Computed values

Compound, Space group, Method, Remark, Calculated band gap [eV], observed
tetragonal CaHfNi4Si4, "P4/mmm, no. 123", r2SCAN, -, 0.00, -
orthorhombic KNbS3, "Cmcm, no. 63", HSE06, -, 0.98, -
triclinic RbHSO4, "P1, no. 1", QSGW, -, 10.83, -
Sr2FeMoO6, I4/m, PBE, -, 0.00, "band gap = 0 eV (tetragonal double perovskite, metallic, no gap)"
monoclinic Be2ScF7, "C2/c, no. 15", PBE0, -, 10.31, -
TlLaO2, P-3m1, HSE06, -, 2.79, -
orthorhombic LiSmO2, "Pnma, no. 62", HSE06, 4f levels left out, 4.12, -
monoclinic CsCu3TiS4, "P2_1/m, no. 11", HSE06, -, 2.52, -
hexagonal Ca2PbCl6, "P-6, no. 174", evGW0, -, 5.85, -
cubic NaBO2, "Pa-3, no. 205", PBE, -, 4.81, -
rhombohedral Cs2Rb2BeP2, "R-3m, no. 166", r²SCAN+rVV10, -, 1.45, -
Cs2HfO3, C2/m, HSE06, -, 3.85, -
AgCuO2, C2/m, HSE06, -, 0.86, -
double perovskite Cs2KInF6, -, PBE0, -, 8.50, -
rutile MnF2, "P4_2/mnm, no. 136", HSE06, -, 4.81, band gap = 9.0 eV (rutile)
tetragonal BeSb2, "I4_1/amd, no. 141", r2SCAN, -, 0.00, -
wulfenite (PbMoO4), "I4_1/a, no. 88", r²SCAN+rVV10, -, 2.86, -
ZnSc2S4 thiospinel, -, HSE06, -, 1.53, "band gap = 2.07 eV (powder, diffuse reflectance)"
monoclinic RbCuBr4, "P2_1/c, no. 14", HSE06, -, 1.38, -
BiCdO2Cl, Cmcm, DD-r²SCANH with spin-orbit coupling, -, 3.65, -
Th4Ni3Pt, Pmc21, r2SCAN, -, 0.00, -
monoclinic MnFeF6, "C2/c, no. 15", r²SCANh, -, 2.11, -
orthorhombic Ra2CrWO6, "Cmc2_1, no. 36", r²SCAN+U+rVV10, -, 1.33, -
tetragonal CsCd2Te3, "P4_2/mmc, no. 131", r²SCAN+rVV10, -, 0.00, -